DFT results

tetragonal ordered MgS0.5Se0.5 (P-4m2, no. 115) by PW91 → volume per atom 24.9 Å3/atom
rhombohedral lithium tantalum vanadium oxide Li2TaVO6 (R-3, no. 148) by DFT (r2SCAN) → volume per atom 9.8 Å3/atom
rhombohedral ordered SnS1.5Te0.5 (R-3m, no. 166) by DFT (PBE) → volume per atom 27.2 Å3/atom
Cd2Hg2STe3 (Pm), +2.4% biaxial strain in the (100) plane by PBE+D3(BJ) → volume per atom 32.7 Å3/atom
cubic ordered Sc0.25Al0.75N (P-43m, no. 215), P = 4 GPa by PET-MAD-S 1.6 (machine-learned potential) → volume per atom 11.2 Å3/atom
MoSSe (P-6m2) by PBE+D3(BJ) → volume per atom 18.5 Å3/atom
ZrTaGe2 (Pmm2), -0.8% uniaxial strain along [010] by DFT (PBEsol) → volume per atom 17.6 Å3/atom
tetragonal intermetallic CoAgCu2 (P4/mmm, no. 123) by DFT (PBE) → volume per atom 13.2 Å3/atom
TiO2 (P42/nmc) by WC → volume per atom 9.7 Å3/atom [experiment: TiO2 (P42/mnm): volume = 10.38 Å³/atom (diffraction)]
Ruddlesden-Popper Ba2ZrO4 (I4/mmm), -1.5% uniaxial strain along [110] by DFT (PBE) → volume per atom 17.2 Å3/atom [experiment: unstrained Ba2ZrO4 (I4/mmm): volume = 17.16 Å³/atom (diffraction)]
MgHgAs2O7 (C2) by PBE+D3 (remark: doubtful: the cell isn't fully relaxed) → volume per atom 13.3 Å3/atom
monoclinic ordered SrHf0.5Zr0.5O3 (P21/c, no. 14), +1.6% biaxial strain parallel to (001) by MACE-MPA-0 (machine-learned potential) → volume per atom 14.4 Å3/atom
LiNiSSe (P3m1) by DFT (PBEsol) → volume per atom 15.3 Å3/atom
orthorhombic titanium tantalum silicide TiTaSi4 (F222, no. 22), -4.5% biaxial strain parallel to (001) by DFT (PBE) → volume per atom 13.5 Å3/atom
monoclinic ordered Hf0.5Ti2.5WC4 (C2/m, no. 12) by DFT (PBE) → volume per atom 10.5 Å3/atom
cubic LaAlO3 (Pm-3m) by optB86b-vdW → volume per atom 10.9 Å3/atom [experiment: volume = 11.11 Å³/atom (diffraction)]
MgTiO3 (Pm-3m) by rigid-ion Morse (force field) → volume per atom 11.1 Å3/atom [experiment: MgTiO3 (R-3): volume = 10.26 Å³/atom (diffraction)]
low cristobalite (silicon dioxide), P = 10 GPa by PET-MAD-S 1.6 (machine-learned potential) → volume per atom 10.7 Å3/atom [experiment: SiO2 (P41212) at ambient pressure: volume = 14.27 Å³/atom (296 K, diffraction)]
tetragonal ordered BaHf0.5Zr0.5O3 (P4/mmm, no. 123), P = 1.5 GPa by revPBE → volume per atom 15.1 Å3/atom
CuAu-ordered Ga2PAs (P-4m2), +1% biaxial strain in the (100) plane by PET-OMAD-S (machine-learned potential) → volume per atom 21.7 Å3/atom
monoclinic magnesium cadmium tin oxide Mg2CdSn5O8 (Pm, no. 6) by rev-vdW-DF2 → volume per atom 17.6 Å3/atom
MgZnO2 (I-42d) by DFT (PBE) → volume per atom 12.3 Å3/atom
HfNbTi2O8 (Cmm2), -2% uniaxial strain along [100] by MACE-MPA-0 (machine-learned potential) → volume per atom 11.6 Å3/atom
fluorite-type CoSi2 (Fm-3m), +2% uniaxial strain along [111] by SevenNet-0 (machine-learned potential) → volume per atom 12.9 Å3/atom [experiment: unstrained CoSi2 (Fm-3m): volume = 12.87 Å³/atom (diffraction)]